wurtz-stannite MgCu₂SiS₄, As dopant on a Cu site, substitution level 1/8 by r²SCANh => calculated largest energy gap near the Fermi level 2.265 eV, calculated energy of the lowest unoccupied state relative to the highest occupied state 2.265 eV; vs measured: undoped MgCu2SiS4 (Pmn21): band gap 3.2 eV (powder, UV/Vis/NIR diffuse reflectance)
WMoS2Te2 [R3m] by DFT-r2SCAN => calculated largest energy gap near the Fermi level 0.291 eV, calculated energy of the lowest unoccupied state relative to the highest occupied state 0.291 eV
GaAl₇As₄Sb₄ [R3m], Sn dopant on a Sb site (site 2 of 4), substitution level 1/12 by DFT-HSE06 => calculated largest energy gap near the Fermi level 0.567 eV, calculated energy of the lowest unoccupied state relative to the highest occupied state 0.000 eV
La₂PoH₄ [R-3m], neutral interstitial Cu, supercell of 49 atoms by DFT-r2SCAN => calculated largest energy gap near the Fermi level 1.532 eV, calculated energy of the lowest unoccupied state relative to the highest occupied state 0.000 eV
scheelite-type BaWO4 [I41/a] by DFT-HSE06 => calculated largest energy gap near the Fermi level 6.420 eV, calculated energy of the lowest unoccupied state relative to the highest occupied state 6.420 eV
rhombohedral BiAlO₃, P dopant on an Al site, substitution level 1/8 by DD-RSH-CAM => calculated largest energy gap near the Fermi level 3.477 eV, calculated energy of the lowest unoccupied state relative to the highest occupied state 3.477 eV
InGa₆P₃As₄ [Cm], Sn dopant on a Ga site (site 1 of 6), substitution level 1/18 by r²SCAN+rVV10 (remark: doubtful) => calculated largest energy gap near the Fermi level 0.713 eV
Ca₂Bi₂O₇ [Imma], Mo dopant on a Bi site (site 2 of 2), substitution level 1/8 by DFT-HSE06 => calculated largest energy gap near the Fermi level 2.020 eV, calculated energy of the lowest unoccupied state relative to the highest occupied state 0.000 eV
CsAgAu₂Se₂ [C2/m], neutral Au antisite on the Ag site, supercell of 36 atoms by LC-ωPBE => calculated largest energy gap near the Fermi level 6.660 eV, calculated energy of the lowest unoccupied state relative to the highest occupied state 6.660 eV
LiSrBO₃ [P2₁/c], Ca dopant on a Sr site, substitution level 1/4 by DFT-PBEsol => calculated largest energy gap near the Fermi level 4.546 eV, calculated energy of the lowest unoccupied state relative to the highest occupied state 4.546 eV; vs measured: LiSrBO3 (P21/c): optical gap 5.81 eV (powder, sol-gel phosphor host, Gd-doped samples studied, diffuse reflectance)
Zn₃Mo₂O₉ [P2₁/m] by M06-SX => calculated largest energy gap near the Fermi level 5.098 eV, calculated energy of the lowest unoccupied state relative to the highest occupied state 5.098 eV
BeCd₃S₄ [P-43m] by optB86b-vdW => calculated largest energy gap near the Fermi level 1.661 eV, calculated energy of the lowest unoccupied state relative to the highest occupied state 1.661 eV
wurtzite gallium arsenide, Pd dopant on a Ga site, substitution level 1/18 by r²SCAN+rVV10 => calculated largest energy gap near the Fermi level 0.371 eV, calculated energy of the lowest unoccupied state relative to the highest occupied state 0.000 eV; vs measured: undoped GaAs (phase not stated): band gap 1.4 eV (direct, absorption edge)
monoclinic tungsten trioxide [P2₁/c] by DFT-HSE06 => calculated largest energy gap near the Fermi level 2.995 eV, calculated energy of the lowest unoccupied state relative to the highest occupied state 2.995 eV; vs measured: band gap 2.8 eV (approximate)
Mg3HgZn2Te6 [P3m1], Ag substituting for Hg, 1 in 4 by DFT-HSE06 => calculated largest energy gap near the Fermi level 1.450 eV, calculated energy of the lowest unoccupied state relative to the highest occupied state 0.000 eV
Y3RuO7 [C2221], Co substituting for Ru, 1 in 4 by DFT-HSE06 (remark: not the ground state; doubtful) => calculated largest energy gap near the Fermi level 1.687 eV